{"formula": "CsRbPtC2", "sg": "P3m1", "xc": "hybrid DFT (HSE06)", "calculated bandgap [eV]": 1.95}
{"formula": "NbPd", "sg": "P4/nmm", "xc": "DFT-PBEsol", "electronic density of states near the Fermi level (within about 0.2 eV) [states/eV per atom]": 0.784, "Fermi-surface average of vF [10⁵ m/s]": 3.664, "second-order elastic constant C11 [GPa]": 225.4, "second-order elastic constant C12 [GPa]": 247.8, "second-order elastic constant C13 [GPa]": 154.1, "second-order elastic constant C33 [GPa]": 296.6}
{"formula": "Mg2CdZn3Te6", "sg": "P3m1", "xc": "DFT (r2SCAN)", "D_calc [g/cm^3]": 4.951, "average nearest-neighbor distance [Å]": 2.709, "unit-cell parameter a [Å]": 4.439, "c-axis length [Å]": 22.07, "mean distance d_avg of the 4 nearest atoms from the Te site [Å]": 2.733}
{"formula": "V3IrGeSi3", "sg": "R3", "xc": "DFT-PBEsol", "average volume per atom [Å3/atom]": 13.2}
{"formula": "LaPdGa5", "sg": "P4/mmm", "xc": "PET-OMAD-S (machine-learned potential)", "average volume per atom [Å3/atom]": 19.0}
{"formula": "MgZnO2", "sg": "P4/nmm", "case": "at 8 GPa", "xc": "hybrid DFT (HSE06)", "calculated bandgap [eV]": 3.98, "experimental value": "MgZnO2 (alloy, P63mc): band gap = 4.5 eV (film)"}
{"formula": "TiN", "xc": "rSCAN", "electronic density of states near the Fermi level (within about 0.4 eV) [states/eV per atom]": 0.412}
{"formula": "KLaTe2", "sg": "R-3m", "xc": "HSEsol", "calculated bandgap [eV]": 2.15}
{"formula": "AuHg2AlS4", "sg": "I-42m", "xc": "SOGGA11-X", "calculated bandgap [eV]": 2.76}
{"formula": "ordered In0.5Al0.5P0.5As0.5", "sg": "P3m1", "case": "at 1 GPa", "xc": "DFT-PBEsol", "remark": "without LO-TO splitting", "top zone-centre optical mode [cm^-1]": 414}
{"formula": "LaNiGe", "sg": "P4/nmm", "xc": "DFT (r2SCAN)", "D_calc [g/cm^3]": 7.140, "average nearest-neighbor distance [Å]": 2.640, "unit-cell parameter a [Å]": 4.272, "c-axis length [Å]": 6.888, "mean distance d_avg of the 4 nearest atoms from the Ni site [Å]": 2.466}
{"formula": "Au5AgGa", "sg": "P4/mmm", "xc": "DFT (r2SCAN)", "e-ph resistivity at room temperature (I ∥ ab) [uOhm cm]": 7.354, "ρc (phonon-limited, 300 K) [uOhm cm]": 8.161, "dimensionless electron–phonon coupling λel-ph": 0.400, "electronic MFP λe (T = 300 K) [nm]": 14.25}